At the DFT-r2SCAN level, CsTlF2 (Amm2, No. 38) shows a cell volume per atom of 25 Å3/atom. According to DFT-r2SCAN, NaCdPbSb (F-43m, No. 216) has a cell volume per atom of 28 Å3/atom. At the SCAN+rVV10 level, GaScN2 (P-3m1) shows a cell volume per atom of 12 Å3/atom. At the DFT (LDA) level, KHF2 (R-3m, No. 166) shows a cell volume per atom of 15 Å3/atom. Experimentally, KHF2 (I4/mcm) has a volume of 13.68 Å³/atom (diffraction). According to SevenNet-l3i5 (machine-learned potential), Ir2Pd2SbAs (P4mm, No. 99) has a cell volume per atom of 17 Å3/atom. According to DFT-PBEsol, Li2MgGeTe4 (I-4, No. 82) has a cell volume per atom of 31 Å3/atom. At the DFT-r2SCAN level, Y2AuCd (Fm-3m) shows a cell volume per atom of 24 Å3/atom. According to EAM (force field), Co2FeAl (Fm-3m, No. 225) (under biaxial strain of +2.4% in the (110) plane) has a cell volume per atom of 12 Å3/atom. According to SCAN, Pb2MgNSb (P4/mmm, No. 123) has a cell volume per atom of 23 Å3/atom. According to r2SCAN+rVV10, Al2Bi2Se5 (P-3m1, No. 164) has a cell volume per atom of 25 Å3/atom. According to DFT-r2SCAN, IrGa4Al (I4/mcm, No. 140) (under biaxial strain of -1.2% in the (001) plane) has a cell volume per atom of 16 Å3/atom. At the DFT-PBEsol level, CoSi2 (P6/mmm, No. 191) shows a cell volume per atom of 12 Å3/atom. Experimentally, CoSi2 (Fm-3m) has a volume of 12.87 Å³/atom (diffraction). At the DFT (LDA) level, WRu6Al5 (Cmmm) shows a cell volume per atom of 13 Å3/atom. At the DFT (LDA) level, CaMg3La2Ni4 (C222) shows a cell volume per atom of 19 Å3/atom. At the DFT-r2SCAN level, Fe7Al2 (P-3m1, No. 164) shows a cell volume per atom of 12 Å3/atom. At the rev-vdW-DF2 level, InHSe (P-1, No. 2) shows a cell volume per atom of 25 Å3/atom. At the revTPSS level, MoRu5 (Cmmm, No. 65) (at a pressure of 3 GPa) shows a cell volume per atom of 14 Å3/atom. According to DFT-HSE06, Ba6CaAu (I4/mmm, No. 139) has a cell volume per atom of 54 Å3/atom. According to DFT-r2SCAN, Sc4Au3Cu (P4/mmm, No. 123) (under biaxial strain of -0.75% in the (001) plane) has a cell volume per atom of 19 Å3/atom. At the DFT-r2SCAN level, NaSeO4 (P-1) shows a cell volume per atom of 14 Å3/atom. At the DFT-r2SCAN level, IrCo4Ag (P3m1, No. 156) shows a cell volume per atom of 13 Å3/atom. According to rev-vdW-DF2, SnPt2Se6 (C2/m) has a cell volume per atom of 24 Å3/atom. According to DFT-r2SCAN, ScRhIn5 (P4/mmm, No. 123) (uniaxial [100] strain of +0.5%) has a cell volume per atom of 22 Å3/atom. At the DFT-r2SCAN level, MgCdZnSe3 (Imm2, No. 44) shows a cell volume per atom of 26 Å3/atom.